Simulation summary

1. Pd2AuIn in P4/mmm: SCAN+rVV10 average volume per atom 16 Å^3/atom
2. TaPt2Cu in I4/mmm: GGA-PBEsol bulk resistivity × MFP, directional mean 23.90 10⁻¹⁶ Ω m², basal-plane ρλ 27.88 10⁻¹⁶ Ω m², ρλ along the c-axis 18.59 10⁻¹⁶ Ω m², Poisson's ratio (Voigt–Reuss–Hill average) 0.334, polycrystalline longitudinal sound velocity 4.691 km s⁻¹, transverse wave speed cT in a polycrystalline solid 2.345 km s⁻¹
3. BaTa2O6 (barium metatantalate) in P-31m, +3% biaxial strain in the (11-20) plane: r²SCAN (11-20) out-of-plane strain -2.412 %
4. Zn3CdSTe3 in Cm: HSE06 average electron effective mass 0.13 m_0
5. PtNi in R-3m, -0.5% biaxial strain in the (11-20) plane: r²SCAN+rVV10 mean density of states in a window of roughly ±0.2 eV centred on EF 0.630 states/eV per atom, average vF 5.421 10⁵ m/s, spin polarization ratio near the Fermi energy -44.72 %, largest atomic spin magnetic moment 0.969 μB, strain energy 0.891 meV per atom, average in-plane stress (σxx + σyy)/2 (tensile > 0) -2.138 GPa; vs observed: unstrained Ni0.5Pt0.5 (alloy, Fm-3m): ordered moment = 0.28 μB (for Ni, magnetic diffuse neutron scattering)
6. Al3AsSb2 in P3m1: r²SCAN formation enthalpy -0.3 eV/atom
7. CsBeBrCl2 in Cc, +2.4% uniaxial strain along [100]: GGA-PBEsol (remark: without LO-TO splitting) ω_max(Γ) 593 1/cm
8. CdMg2STe2 in C222: SevenNet-l3i5 (machine-learned potential) min. optical phonon freq. at Γ (imag. as negative) 27.65 1/cm
9. CsSnF2Br in Cm, +1.5% uniaxial strain along [010]: GGA-PBEsol static k value 13
10. ordered ZnS0.5Te0.5 in P-4m2, +0.8% uniaxial strain along [001]: PBEsol on HSE06 bands + SOC orientation-averaged electron mobility at 300 K 496.9 cm² V⁻¹ s⁻¹, μe along the stress axis at 300 K 541.3 cm² V⁻¹ s⁻¹, average electron mobility perpendicular to the stress at 300 K 474.7 cm² V⁻¹ s⁻¹, hole mobility at 300 K averaged over x, y and z 161.3 cm² V⁻¹ s⁻¹, hole mobility parallel to the applied stress at 300 K 93.18 cm² V⁻¹ s⁻¹, mean hole mobility transverse to the applied stress at 300 K 195.4 cm² V⁻¹ s⁻¹
11. Mg2La2Ag3AuIn2 in C2, on the lattice of Mg2La2Ag3AuAl2: r²SCAN min. optical phonon freq. at Γ (imag. as negative) 40.27 1/cm
12. TiCoNi in Imma: TM magnetic moment per atom 0.2 Bohr magnetons per atom
13. Hg3ZnSeTe3 in Pmm2, +2.4% biaxial strain in the (001) plane, other dimensions held: Stillinger-Weber (force field) min. optical phonon freq. at Γ (imag. as negative) 40.86 1/cm
14. BaIn2PbO6 in R-3: GGA-PBEsol B0 84 GPa
15. MnRh2In in R-3m: WC magnetic moment per atom 0.0 Bohr magnetons per atom
16. CsICl2 (cesium dichloroiodide) in P63/mmc: PET-OMAD-S (machine-learned potential) formation enthalpy -1.2 eV/atom; vs observed: CsICl2 (R-3m): formation enthalpy = -511 kJ/mol (powder, reaction calorimetry with aqueous silver nitrate)